Simulation summary

intermetallic FeAl<sub>2</sub> [Fd-3m], neutral vacant Al site (Va<sub>Al</sub>) (12-fold site), 24-atom cell | SCAN+rVV10 | N(E) within ~0.4 eV of E<sub>F</sub>: 0.667 states/eV per atom
hafnium tin antimonide Hf<sub>5</sub>SnSb<sub>2</sub> [C2/c], substitutional Al impurity at the Sn site (Al<sub>Sn</sub>), 1 in 4 | r²SCAN | N(E) within ~0.4 eV of E<sub>F</sub>: 0.623 states/eV per atom
TaHf<sub>2</sub>S<sub>3</sub>Se<sub>3</sub> [P3m1], neutral S-on-Hf antisite defect (S<sub>Hf</sub>) (site 1 of 2), 36-atom cell | optB88-vdW | N(E) within ~0.4 eV of E<sub>F</sub>: 0.262 states/eV per atom
intermetallic AgCu<sub>2</sub>Al<sub>4</sub> [R-3m], substitutional Zn impurity at the Al site (Zn<sub>Al</sub>) (next to 12 Al), 1 in 16 | r²SCAN | N(E) within ~0.4 eV of E<sub>F</sub>: 0.258 states/eV per atom
CoNi3 [C2/m] | PBEsol | N(E) within ~0.4 eV of E<sub>F</sub>: 1.311 states/eV per atom | spin polarisation near the Fermi level: -63.74 % | maximum site-projected spin moment: 1.653 μB [experiment: CoNi3 (alloy, Fm-3m): ordered moment 1.9 μB (for Co, neutron diffuse scattering)]
TiAl<sub>3</sub> (titanium trialuminide) [I4/mmm], substitutional Zr impurity at the Ti site (Zr<sub>Ti</sub>) (site 1 of 2), 25% Zr | PBEsol | N(E) within ~0.4 eV of E<sub>F</sub>: 0.374 states/eV per atom
NbFeSe2 [P21/c], Mn substituting for Fe, 1 in 8 | r²SCAN+D3(BJ) | N(E) within ~0.4 eV of E<sub>F</sub>: 0.386 states/eV per atom | spin polarisation near the Fermi level: -21.54 % | total magnetic moment per cell: 15.19 μB | maximum site-projected spin moment: 3.209 μB
intermetallic Sc<sub>5</sub>PtNi<sub>4</sub> [P4/mmm], neutral Pt-on-Sc antisite defect (Pt<sub>Sc</sub>) (site 2 of 3), 40-atom cell | PBEsol | N(E) within ~0.4 eV of E<sub>F</sub>: 0.641 states/eV per atom
Ni<sub>2</sub>YGeP [I4mm] | v2-sregTM | N(E) within ~0.4 eV of E<sub>F</sub>: 0.514 states/eV per atom
intermetallic Sc<sub>4</sub>Ru<sub>2</sub>NiGa [R-3m], substitutional Y impurity at the Sc site (Y<sub>Sc</sub>) (next to 3 Ga, 1 Ni, 4 Ru and 6 Sc), 1 in 16 | r²SCAN | N(E) within ~0.4 eV of E<sub>F</sub>: 0.501 states/eV per atom
magnesium ruthenium gallium boride Mg<sub>3</sub>Ru<sub>3</sub>Ga<sub>2</sub>B [P31m], substitutional Mn impurity at the Mg site (Mn<sub>Mg</sub>), 1 in 9 | HISS | N(E) within ~0.4 eV of E<sub>F</sub>: 0.258 states/eV per atom | spin polarisation near the Fermi level: 5.03 % | total magnetic moment per cell: 4.569 μB | maximum site-projected spin moment: 4.196 μB
Zr<sub>8</sub>C<sub>4</sub>N<sub>3</sub>O [R-3m] | MVS | N(E) within ~0.4 eV of E<sub>F</sub>: 0.252 states/eV per atom
intermetallic VCu<sub>7</sub>Ru [Imm2] | HSE03 | N(E) within ~0.4 eV of E<sub>F</sub>: 0.365 states/eV per atom
intermetallic Ir<sub>2</sub>Co<sub>5</sub>Ni<sub>3</sub> [Cm], neutral vacant Ir site (Va<sub>Ir</sub>) (next to 4 Co, 3 Ir and 5 Ni), 30-atom cell | PBEsol | N(E) within ~0.4 eV of E<sub>F</sub>: 1.242 states/eV per atom | spin polarisation near the Fermi level: -32.42 % | total magnetic moment per cell: 31.5 μB | maximum site-projected spin moment: 1.765 μB
La2TiIr4P3 [P-4m2], neutral Ti-on-Ir antisite (site 3 of 3), 30-atom cell | PBEsol | N(E) within ~0.4 eV of E<sub>F</sub>: 0.635 states/eV per atom
B2 nickel monoaluminide [Pm-3m] | LDA | N(E) within ~0.4 eV of E<sub>F</sub>: 0.418 states/eV per atom
A15 V3Si [Pm-3n], Ga substituting for Si, 1 in 8 | optB86b-vdW | N(E) within ~0.4 eV of E<sub>F</sub>: 1.279 states/eV per atom
intermetallic TiNbSn<sub>4</sub> [I4/mcm] | v2-sregTM | N(E) within ~0.4 eV of E<sub>F</sub>: 0.656 states/eV per atom
intermetallic BaCa<sub>2</sub>Mg [P4/mmm], substitutional Cu impurity at the Mg site (Cu<sub>Mg</sub>), 1 in 8 | r²SCAN | N(E) within ~0.4 eV of E<sub>F</sub>: 1.136 states/eV per atom
ordered Hf<sub>0.5</sub>Zr<sub>0.5</sub>PdCuAl [P-4m2], substitutional Ga impurity at the Al site (Ga<sub>Al</sub>) (site 1 of 2), 1 in 8 | HSE06 | N(E) within ~0.4 eV of E<sub>F</sub>: 0.304 states/eV per atom
intermetallic La<sub>2</sub>Au<sub>3</sub>GaAl<sub>4</sub> [C222], substitutional Lu impurity at the La site (Lu<sub>La</sub>), 1 in 6 | SCAN+rVV10 | N(E) within ~0.4 eV of E<sub>F</sub>: 0.409 states/eV per atom
T′-La2CuO4 [I4/mmm], Au substituting for Cu, 1 in 5 | HSE06 | N(E) within ~0.4 eV of E<sub>F</sub>: 0.085 states/eV per atom
SrAs<sub>3</sub> (strontium triarsenide) [C2/m], substitutional Si impurity at the As site (Si<sub>As</sub>) (3-fold site), 1 in 48 | rMS-RPBEl | N(E) within ~0.4 eV of E<sub>F</sub>: 0.095 states/eV per atom
zirconium copper phosphide Zr<sub>4</sub>CuP [P4/mcc], neutral P-on-Cu antisite defect (P<sub>Cu</sub>), 24-atom cell | optB88-vdW | N(E) within ~0.4 eV of E<sub>F</sub>: 0.859 states/eV per atom
yttrium iridium gallium silicide Y<sub>2</sub>Ir<sub>3</sub>GaSi<sub>4</sub> [P-4m2], substitutional Cd impurity at the Ga site (Cd<sub>Ga</sub>), 1 in 4 | HSE06 | N(E) within ~0.4 eV of E<sub>F</sub>: 0.356 states/eV per atom
V4Rh4Co [I4/mmm], Au substituting for Rh, 1 in 12 | r²SCAN | N(E) within ~0.4 eV of E<sub>F</sub>: 1.035 states/eV per atom
delta-Al<sub>3</sub>Pd<sub>2</sub>, substitutional Tl impurity at the Al site (Tl<sub>Al</sub>) (11-fold site), 1 in 27 | HSEsol | N(E) within ~0.4 eV of E<sub>F</sub>: 0.205 states/eV per atom
intermetallic Pd<sub>5</sub>Bi<sub>2</sub> [P-1], neutral Pd-on-Bi antisite defect (Pd<sub>Bi</sub>) (11-fold site), 28-atom cell | HISS | N(E) within ~0.4 eV of E<sub>F</sub>: 0.355 states/eV per atom
Ni2Sn3 [P63/mmc] | rMS-RPBEl | N(E) within ~0.4 eV of E<sub>F</sub>: 0.340 states/eV per atom
intermetallic VWCr<sub>2</sub> [Fm-3m], neutral vacant Cr site (Va<sub>Cr</sub>), 32-atom cell | LDA | N(E) within ~0.4 eV of E<sub>F</sub>: 0.743 states/eV per atom
NiAl<sub>2</sub>O<sub>4</sub> (nickel aluminate) [I4<sub>1</sub>/amd], substitutional Hg impurity at the Al site (Hg<sub>Al</sub>), 1 in 8 | HSE06 | N(E) within ~0.4 eV of E<sub>F</sub>: 0.096 states/eV per atom | spin polarisation near the Fermi level: -92.65 % | total magnetic moment per cell: 9 μB | maximum site-projected spin moment: 1.768 μB
barium vanadium oxide Ba<sub>5</sub>V<sub>5</sub>O<sub>14</sub> [P-3m1], substitutional Ti impurity at the vanadium site (Ti<sub>V</sub>) (site 2 of 3), 1 in 5 | PBEsol | N(E) within ~0.4 eV of E<sub>F</sub>: 0.377 states/eV per atom | spin polarisation near the Fermi level: 59.45 % | total magnetic moment per cell: 3.999 μB | maximum site-projected spin moment: 1.209 μB